Simulation summary

We ran GGA-PBEsol on murdochite-type Mg6MnO8 and found that its bulk modulus K is 148 GPa. We ran GGA-PBEsol on Nb3WAl2C2 (space group P3m1, no. 156) and found that its bulk modulus K is 192 GPa. We ran GGA-PBEsol on Mg5RhAg (space group P4/mmm, no. 123) and found that its bulk modulus K is 60 GPa. We ran PET-MAD-S 1.6 (machine-learned potential) on Nb3W7 (space group C2/m) and found that its bulk modulus K is 194 GPa. We ran SevenNet-l3i5 (machine-learned potential) on Ir3AgCu4 (space group Pmm2, no. 25) and found that its bulk modulus K is 187 GPa. When Sr2Ca3Ni2 (space group C2/m, no. 12) (cell parameters taken from Sr2Ca3Pt2) is calculated with r²SCAN, the bulk modulus K is 25 GPa. In the lab, VPd3 (I4/mmm) shows a bulk modulus of 180.3 GPa (ultrasonic sound velocities at 10 MHz). We ran rVV10 on VPd3 (space group P63/mmc, no. 194) and found that its bulk modulus K is 179 GPa. We ran PET-OMat-S (machine-learned potential) on HgInPS (space group R3m, no. 160) (cell parameters taken from HgInPSe) and found that its bulk modulus K is 38 GPa.